First-principles data

- Zn₂SnGeO₆ (space group R3, #146), (0001)-plane biaxial strain: +1%: rVV10+U calculated band gap 1.69 eV
- α-NiS (space group P6₃/mmc, #194), (0001)-plane biaxial strain: -1%: DFT-LDA volume 12.3 Å³/atom [expt.: unstrained NiS (P63/mmc): volume 13.60 Å³/atom (diffraction)]
- W₃Se₅Te, 2D slab: PBE0@PBE (remark: doubtful) electron affinity 2.89 eV
- VTiO3 (space group Pm-3m), at 4 GPa: DFT (PBE) magnetic moment 0.60 μB/atom